First-principles data

AM05 gives C2H6Mg in #14 (using the C2H6Zn cell parameters) a hole mass (harmonic mean over directions) of 1.850 m_e.
MS2 gives BaMgO6TaY in #216 a hole mass (harmonic mean over directions) of 1.166 m_e.
r2SCAN gives hafnon (hafnium silicate) (+0.75% uniaxial strain parallel to [110]) a hole mass (harmonic mean over directions) of 2.321 m_e, an energy relative to the unstrained cell of 0.302 meV/atom and a uniaxial stress, positive in tension of 1.327 GPa.
rSCAN predicts that Hf3O10Sr4 in #139 (at a pressure of 15 GPa) has a hole mass (harmonic mean over directions) of 1.319 m_e.
Measurements on unstrained MoS2 (2H, P63/mmc) find a hole mass of 0.8 m_e (in the basal plane, 20 K, ARPES). GFN1-xTB (tight binding) gives 3R-molybdenum disulfide (shear strain of +2.25% between the [11-20] and [0001] directions) (remark: doubtful: it relaxed to a cell whose proportions differ from the given one's by over 8%) a hole mass (harmonic mean over directions) of 0.990 m_e, an energy relative to the unstrained cell of 0.256 meV/atom and a shear stress of 0.197 GPa.
PBEsol gives Cs5CuO2Te in P4/mmm (remark: doubtful) a hole mass (harmonic mean over directions) of 2.103 m_e.
r2SCAN predicts that AgGdOSe in #129 has a hole mass (harmonic mean over directions) of 0.492 m_e, a shear modulus (Hill average) of 38.49 GPa, a Young's modulus (Hill average) of 99.79 GPa, an elastic constant C11 of 159.1 GPa, an elastic constant C12 of 62.64 GPa and an elastic constant C13 of 51.26 GPa.
r²SCAN+D3(BJ) predicts that C6H6BFO2 in #14 ((010) biaxial strain, ε_∥ = +2%, ε_⊥ = 0) (remark: doubtful) has a hole mass (harmonic mean over directions) of 3.881 m_e.
optB88-vdW+U predicts that HgLi2SSe3Si in #8 (remark: doubtful) has a hole mass (harmonic mean over directions) of 1.076 m_e.
r2SCAN predicts that ScGe3O6H3 in R3m (at 1.5 GPa) has a hole mass (harmonic mean over directions) of 3.485 m_e.
PBEsol predicts that Cu2GaAlS4 in I-4 (+3% uniaxial strain along [110]) has a hole mass (harmonic mean over directions) of 0.506 m_e, an energy relative to the unstrained cell of 4.869 meV/atom and a uniaxial stress, positive in tension of 2.930 GPa.
PBEsol gives Cu2MgSiTe4 in #121 a hole mass (harmonic mean over directions) of 0.198 m_e.
MS1 gives CsLiSeTe in #156 a hole mass (harmonic mean over directions) of 1.417 m_e.
TM predicts that Hf3S5Se3Zr in #156 (remark: doubtful: the gap is so narrow that the bands may be inverted) has a hole mass (harmonic mean over directions) of 0.266 m_e.
BEEF-vdW gives AlGaSe3 in #36 (remark: doubtful: it relaxed to a cell whose proportions differ from the given one's by over 8%) a hole mass (harmonic mean over directions) of 0.729 m_e.
r²SCAN+D3(BJ) predicts that C4H9AsO4S in #7 (remark: doubtful) has a hole mass (harmonic mean over directions) of 1.669 m_e.
rVV10 gives C10H8I2N2Pt in C2/c (at 4 GPa) (remark: doubtful) a hole mass (harmonic mean over directions) of 2.098 m_e.
LDA gives SrCaCu4O4 in I-4m2 a hole mass (harmonic mean over directions) of 0.673 m_e.
PBEsol gives HgO2Zn in #166 (under biaxial strain of -0.8% in the (10-10) plane) (remark: doubtful: a label or description may not fit the structure that was computed) a hole mass (harmonic mean over directions) of 1.169 m_e, an energy relative to the unstrained cell of 1.510 meV/atom and a mean in-plane stress, positive in tension of -1.593 GPa.
r2SCAN gives Ge2O8SiSn in #65 (+1.6% uniaxial strain parallel to [010]) a hole mass (harmonic mean over directions) of 1.456 m_e, an energy relative to the unstrained cell of 3.086 meV/atom and a uniaxial stress, positive in tension of 6.830 GPa.
r2SCAN gives LuScGe2O7 in C2 (remark: doubtful) a hole mass (harmonic mean over directions) of 2.403 m_e.
r²SCAN+D3(BJ) gives C6H5NO3 in #11 a hole mass (harmonic mean over directions) of 2.662 m_e.
r²SCAN+rVV10 predicts that K2CdSiTe4 in Fmm2 has a hole mass (harmonic mean over directions) of 0.625 m_e.
r2SCAN predicts that GaB4AsSb4 in R3m has a hole mass (harmonic mean over directions) of 0.207 m_e.